Al6CoCu2Ir (P-3m1) (ordered, space group P-3m1, 0% unlike pairs) was studied in MACE-MPA-0 (machine-learned potential), where its average volume per atom equals 14.8 Å^3/atom. Nb2PdTa8 (C2/m) (uniaxial [010] strain of -0.8%) was studied in r²SCAN, where its average volume per atom equals 17.7 Å^3/atom. As2Cu2U (P-3m1) was studied in MACE-MPA-0 (machine-learned potential), where its average volume per atom equals 18.9 Å^3/atom. Ni2PdPtSi4Zr4 (Pm) was studied in GGA-PBEsol, where its average volume per atom equals 17.2 Å^3/atom. S4Sc5Se (Immm) (uniaxial [100] strain of -0.5%) was studied in HSEsol, where its average volume per atom equals 17.5 Å^3/atom. Within r²SCAN, AsBiHgSe (R3m) is found to have an average volume per atom of 33.0 Å^3/atom. Within HSE, Be2Cd3Se4Te (R3m) is found to have an average volume per atom of 25.2 Å^3/atom. BeAg2GeSe4 (Ama2) was studied in GGA-PBEsol, where its average volume per atom equals 22.9 Å^3/atom. Within r²SCAN, AlCuTi2 (Pmmm) (under biaxial strain of +1.5% in the (001) plane) is found to have an average volume per atom of 15.3 Å^3/atom. Se2Zr (Pca21) was studied in LDA, where its average volume per atom equals 22.0 Å^3/atom. Within PET-OMat-S (machine-learned potential), MgO6Ta2 (Cmmm) is found to have an average volume per atom of 11.8 Å^3/atom. As measured, MgO6Ta2 (P42/mnm) has a volume of 11.38 Å³/atom (diffraction). Within vdW-DF-cx, NbCoSe2 (P-4m2) is found to have an average volume per atom of 20.3 Å^3/atom. Within GGA-PBEsol, BHgMg2N3 (I4/mmm) is found to have an average volume per atom of 12.0 Å^3/atom. Pb6S2SeTe3 (Pmmm) (-1.5% biaxial strain in the (001) plane) was studied in GGA-PBEsol, where its average volume per atom equals 29.6 Å^3/atom. Within r²SCAN, I3Np (P63/m) (remark: not the ground state) is found to have an average volume per atom of 39.2 Å^3/atom. In8As7Sb (P-4m2) (+1.2% biaxial strain in the (001) plane) was studied in r2SCAN+D3(BJ)-ATM, where its average volume per atom equals 29.2 Å^3/atom.